First-principles data

## LiAsCr4O8 (space group I-4m2, #119), -0.5% biaxial strain in the (001) plane
DFT-PBEsol results
cell length c: 8.224 Å
calculated density: 4.784 g cm⁻³
average nearest-neighbor distance ⟨dNN⟩: 1.975 Å
shortest Li–neighbor distance in the first coordination shell: 1.977 Å
distance from Li to its farthest first-shell neighbor: 1.977 Å
relative change in the (001) interplanar spacing: 0.672 %

## Sn3Ge3N8 (space group P-6, #174), +1% uniaxial strain along [1-100]
DFT-PBEsol results
cell length c: 3.241 Å
calculated density: 5.708 g cm⁻³
average nearest-neighbor distance ⟨dNN⟩: 1.898 Å
shortest Ge–neighbor distance in the first coordination shell: 1.835 Å
distance from Ge to its farthest first-shell neighbor: 1.895 Å
average lateral strain: -0.277 %

## KMgAs (space group P4/nmm, #129), +1.5% biaxial strain in the (100) plane
DFT-PBE results
cell length c: 7.987 Å
calculated density: 2.719 g cm⁻³
average nearest-neighbor distance ⟨dNN⟩: 2.990 Å
shortest K–neighbor distance in the first coordination shell: 3.506 Å
distance from K to its farthest first-shell neighbor: 3.658 Å
relative change in the (100) interplanar spacing: -0.492 %
expt.: unstrained KMgAs (P4/nmm): a = 4.546, c = 7.716 Å

## PbBaZr2O6 (space group P4/mmm), +2% uniaxial strain along [100]
DFT-r2SCAN results
cell length c: 8.330 Å
calculated density: 6.983 g cm⁻³
average nearest-neighbor distance ⟨dNN⟩: 2.261 Å
shortest Zr–neighbor distance in the first coordination shell: 2.061 Å
distance from Zr to its farthest first-shell neighbor: 2.134 Å
average lateral strain: -0.429 %

## Ruddlesden-Popper Sr2HfO4 (space group I4/mmm, #139), -1% uniaxial strain along [100]
DFT-PBE results
cell length c: 12.86 Å
calculated density: 6.428 g cm⁻³
average nearest-neighbor distance ⟨dNN⟩: 2.170 Å
shortest O–neighbor distance in the first coordination shell: 2.037 Å
distance from O to its farthest first-shell neighbor: 2.107 Å
average lateral strain: 0.190 %

## InPS4 (space group I-4, #82), +2% uniaxial strain along [100]
DFT-PBE results
cell length c: 9.029 Å
calculated density: 2.875 g cm⁻³
average nearest-neighbor distance ⟨dNN⟩: 2.138 Å
shortest In–neighbor distance in the first coordination shell: 2.525 Å
distance from In to its farthest first-shell neighbor: 2.527 Å
average lateral strain: -0.390 %
expt.: unstrained InPS4 (tetragonal, I-4): c = 9.058 Å, density 3.177 g/cm³ (calculated from X-ray cell)

## GaZn2 (space group I4/mmm, #139)
DFT-PBEsol results
remark: doubtful
cell length c: 11.88 Å

## α-cristobalite GeO2 (space group P41212)
DFT-PBEsol results
remark: doubtful
cell length c: 7.188 Å
expt.: a = 4.99, c = 7.06 Å (α-cristobalite type)

## HfZrCN (space group R3m, #160), -1.2% biaxial strain in the (10-10) plane
DFT-PBEsol results
cell length c: 15.70 Å
calculated density: 10.37 g cm⁻³
average nearest-neighbor distance ⟨dNN⟩: 2.264 Å
shortest N–neighbor distance in the first coordination shell: 2.260 Å
distance from N to its farthest first-shell neighbor: 2.316 Å
relative change in the (10-10) interplanar spacing: 0.691 %

## CsLi3S2 (space group P-3m1, #164), +1% biaxial strain in the (0001) plane
DFT-r2SCAN results
remark: doubtful
cell length c: 6.237 Å

## CdMnSb2 (space group P4/nmm, #129)
DFT-PBEsol results
remark: doubtful
cell length c: 10.08 Å

## TiMoN2 (space group P3m1, #156), -3% biaxial strain in the (10-10) plane
DFT-PBEsol results
cell length c: 15.99 Å
calculated density: 7.710 g cm⁻³
average nearest-neighbor distance ⟨dNN⟩: 2.095 Å
shortest Mo–neighbor distance in the first coordination shell: 2.133 Å
distance from Mo to its farthest first-shell neighbor: 2.152 Å
relative change in the (10-10) interplanar spacing: 2.310 %